DFT results

r2SCAN run on ScGaO3 (Cm, No. 8), on the lattice of ScAlO3 finished: calculated energy gap = 3.91 eV
PBE run on BeCd4Zn3Te8 (Pm, No. 6) finished: calculated energy gap = 1.17 eV
PBE0@PBE run on β-Si3N4, -1% uniaxial strain along [1-100] finished: calculated energy gap = 6.37 eV; vs experiment: unstrained Si3N4 (amorphous): band gap 5.0 eV (stoichiometric)
WC run on rock-salt GeTe finished: calculated energy gap = 0.19 eV; vs experiment: GeTe (distorted rock salt, R3m): band gap 0.6 eV
HSE06 run on ordered HgSe0.2Te0.8 (I4/mmm, No. 139) finished: calculated energy gap = 0.00 eV
PBE+D3(BJ) run on Pb2In2O5 (Ima2) finished: calculated energy gap = 1.35 eV
PW91 run on Ge5Si3 (P3m1), +0.5% uniaxial strain along [11-20] finished: calculated energy gap = 0.24 eV
TPSS run on L12 Fe3Pt (Pm-3m), +2% uniaxial strain along [001] finished: calculated energy gap = 0.00 eV
r2SCAN run on cubic Na2MoO4, +2% biaxial strain in the (001) plane, other dimensions held finished: calculated energy gap = 4.82 eV; vs experiment: unstrained Na2MoO4 (Fd-3m): optical gap 4.57 eV (absorption edge from [F(R)hv]^2 plot, UV-Vis diffuse reflectance)
HSE06@PBE run on ZnGePAs (I2_12_12_1, No. 24), +2% uniaxial strain along [010] finished: calculated energy gap = 1.20 eV
r2SCAN run on MgIrAs2 (R3m, No. 160) finished: calculated energy gap = 0.00 eV
PBE run on ordered Na0.5Li0.5GaSe2 (C222_1, No. 20) finished: calculated energy gap = 2.03 eV
AM05+U run on CuO (P4_2/mmc, No. 131) finished: calculated energy gap = 0.00 eV
PBEsol+D3(BJ) run on ordered Ga0.5In0.5P0.5As0.5 (R3m, No. 160) finished: calculated energy gap = 0.00 eV
r2SCAN+rVV10 run on TiMoS3Se (P3m1, No. 156) finished: calculated energy gap = 0.00 eV
HSE06@PBE run on MgSn5O6 (Cm), at 3 GPa finished: calculated energy gap = 0.85 eV
PBEsol run on SiCO4 (P21), +1.2% biaxial strain in the (001) plane finished: calculated energy gap = 6.13 eV
HSE06@PBE run on ordered W0.5Mo0.5SSe (Cm, No. 8) finished: calculated energy gap = 1.22 eV; vs experiment: W0.5Mo0.5SSe (alloy, P63/mmc): optical gap 1.74 eV (nanostructure, UV-Vis absorbance)
PBE run on baddeleyite TiO2 finished: calculated energy gap = 2.19 eV; vs experiment: TiO2 (phase not stated): band gap 3.03 eV (300 K)
MS2 run on MnAs (P6_3/mmc, No. 194), started as wurtzite (remark: not the ground state) finished: calculated energy gap = 0.00 eV; vs experiment: band gap 0 eV (metallic, no gap)
HSE06@PBE run on SrBi2O6 (P-31m), -1.5% uniaxial strain along [0001] finished: calculated energy gap = 2.69 eV; vs experiment: unstrained SrBi2O6 (P-31m): optical gap 1.93 eV (diffuse reflectance)
PBE+D3(BJ) run on ordered InP0.5As0.5 (Pm, No. 6) (remark: doubtful: the gap is so narrow that the bands may be crossed or inverted) finished: calculated energy gap = 0.14 eV
HSE06 run on Mg2Hg4S3Se3 (P3m1, No. 156) finished: calculated energy gap = 0.61 eV
LDA run on sinoite (Si2N2O) finished: calculated energy gap = 4.99 eV